| crystal | symmetry | method | result | measured |
|---|---|---|---|---|
| orthorhombic Li2CuCrO4 (lithium copper chromium oxide) | Imma | DFT (r2SCAN) | magnetic moment per atom 0.1 μB/atom | - |
| rhombohedral RbMn3CrO8 (rubidium manganese chromium oxide) | R3m | r2SCAN+rVV10 | max. atomic moment 2.56 μB; magnetisation μ_0M 0.00 T; energy change from FM to the most stable non-FM ordering -4 meV per magnetic atom | - |
| tetragonal SrPtGe3 (strontium platinum germanide) | I4mm | DFT-PBE | average volume per atom 21 A^3/atom | - |
| trigonal Li2TiN2 (lithium titanium nitride) | P-3m1 | DFT (r2SCAN) | G 126.8 GPa; Young's modulus 290 GPa | - |
| monoclinic BiGaO3 (bismuth gallium oxide) | Cm | hybrid DFT (HSE06) | calculated electronic band gap 3.1 eV | - |
| trigonal Lu2O2Se | P-3m1 | rev-vdW-DF2 | magnetic moment per atom 0.0 μB/atom | - |
| trigonal Si2O3ClF | P3 | vdW-DF-cx | E_exfol 8.1 meV/Å^2 | - |
| monoclinic Ni3Os2Si2O12 | C2/m | DFT-PBE | theoretical density 7.32 g/cm3; decomposition energy (negative if stable) 232 meV/atom; cohesive energy 5.35 eV/atom; electronic density of states at the Fermi level N(E_F) 0.64 per eV per atom | - |
| orthorhombic intermetallic CaAuIn2 | Cmcm | DFT (r2SCAN) | compression modulus 64 GPa | - |
| orthorhombic FeSb2 (iron antimonide) | Pnnm | DFT-PBE | calculated electronic band gap 0.0 eV | band gap 0.03 eV (marcasite, single crystal, electrical resistivity) |
| triclinic K4Sb2Br3Cl9 | P1 | HSEsol | calculated minimum direct band gap 0.99 eV; calculated E_g^SOC 0.96 eV; theoretical density 2.91 g/cm3; decomposition energy (negative if stable) 12 meV/atom | - |
| monoclinic MgMoO3(SeO3) | P21 | r2SCAN+U | ΔE_f -1.8 eV/atom | - |
| trigonal NaLuF4 (sodium lutetium fluoride) | P3 | DFT (r2SCAN) | average volume per atom 12 A^3/atom | - |
| tetragonal NaCrF4 (sodium chromium fluoride) | P-421m | a study of an altermagnet's splitting in HSE06 (with r2SCAN's k-mesh correction) | mean AM spin splitting at the HSE06 level 0.011 eV | - |
| tetragonal Li3AlP2 (lithium aluminum phosphide) | I-42d | DFT (r2SCAN) | average volume per atom 16 A^3/atom | - |
| orthorhombic (NH4)2B4O7·H2O | Fdd2 | an optimally tuned hybrid | calculated electronic band gap 8.6 eV | - |